Formula; Space group; Case; Method; Remark; Result; measured
orthorhombic Cd3TeSe2; No. 43; -; HSE06; -; "valence band complexity factor Nv*K* from HSE06 1.2; smallest eigenvalue of the HSE06 hole effective mass tensor 0.59 m_e; maximum effective mass of holes over all directions with the HSE06 hybrid functional 0.79 m_e; minimum same-k energy spacing between the topmost valence band and the next near the valence band maximum in HSE06 0.03 eV; assured hole Fermi surface complexity factor (HSE06) 1.2; assured hole density-of-states effective mass (HSE06) 0.73 m_e"; -
orthorhombic Sc5Hg2B8; No. 71; (001) facet; r²SCAN; -; r2SCAN-calculated oxygen adsorption energy ΔE_O -0.57 eV; -
monoclinic ZrSn3O8; No. 10; -; HSE06; -; "theoretical Eg^dir 3.39 eV; theoretical energy gap including spin-orbit interaction 3.39 eV"; -
orthorhombic K2ZnH4; No. 62; -; derived from HSE06, and from the study of self-trapping (r2SCAN, with the carrier's self-interaction removed), with any spin-orbit correction; -; theoretical separation of the self-trapped hole level from the CBM (any SOC correction included in the gap) 3.15 eV; -
Ca4Ta2O9; P-3c1; (0001) surface; r²SCAN; -; "ionisation potential from a semi-local functional 3.89 eV; E_vac − E_CBM (semilocal DFT) -1.20 eV"; -
orthorhombic CsRbNa2ZrO4; No. 46; -; r2SCAN+rVV10; -; theoretical electronic band gap 3.77 eV; -
GaSnSbO6; Cmmm; -; r²SCAN; -; average volume per atom 11.2 Å^3/atom; -
triclinic Y4C4Te; No. 2; (11-1) facet; r2SCAN+rVV10; -; E_surf 0.77 J/m^2; -
tetragonal Mg2SnGeAs4; No. 121; (102) facet; r2SCAN+rVV10; -; ionization energy 5.28 eV; -
monoclinic AgBiS2; No. 15; -; r2SCAN+rVV10; -; "crystallographic density Dx 7.10 g/cm3; E_hull (compound itself excluded from the hull) -4 meV/atom; atomization energy per atom 3.30 eV/atom"; AgBiS2 (matildite, P-3m1): density 6.9 g/cm³ (measured density)
orthorhombic KB4CN3; No. 25; -; r²SCAN; -; average volume per atom 13.4 Å^3/atom; -
Ag4Cd8In4TeSe15; Pm; (112) surface; r²SCAN; -; E_surf 0.37 J/m^2; -
orthorhombic CsSr2Au3; No. 63; -; r²SCAN; -; average volume per atom 32.7 Å^3/atom; -
tetragonal SiC; No. 136; -; r²SCAN; -; average volume per atom 10.7 Å^3/atom; SiC (24-layer polytype, R3m): volume 10.37 Å³/atom (diffraction)
rhombohedral SrCaO2; No. 166; (10-14) facet; r2SCAN+rVV10; -; ionization energy 3.96 eV; -
monoclinic Ni2TiSi2O8; No. 14; element: Li; derived from the filling of voids (a learned potential's choice of filling); -; Li intercalation capacity 38 mAh/g; -
monoclinic ZrS; No. 12; -; r²SCAN; -; "modulus of rigidity 59 GPa; Young's modulus 150 GPa"; -
orthorhombic NaC; No. 71; -; r2SCAN+rVV10; -; average volume per atom 24.0 Å^3/atom; NaC (I41/acd): volume 17.13 Å³/atom (diffraction)
cubic Li4(BH4)(NH2)3; No. 199; (100) facet; r²SCAN; -; ionization energy 4.97 eV; -
ThOs4Sb12; Im-3; -; r2SCAN+rVV10; -; magnetization M 0.00 μB/atom; -
calcite-type VBO3; R-3c; -; r2SCAN, with the LDA for the positron; -; defect-free positron lifetime τ_bulk 136 ps; -
rhombohedral KScZr2O2N2; No. 166; -; r²SCAN; -; magnetization M 0.00 μB/atom; -
tetragonal ThAu2InAl; No. 129; (112) facet; r²SCAN; on (112), N next to Th, H to Au and Th; "Ea(NH3* dissociation, r2SCAN) 0.88 eV; transition-state energy ETS for dissociative adsorption of NH3 (r²SCAN) -0.33 eV; r2SCAN dissociative adsorption energy of NH3 (adjacent fragments) -1.05 eV"; -
tetragonal AgGa5Se8; No. 81; -; r2SCAN+rVV10; -; average volume per atom 24.3 Å^3/atom; -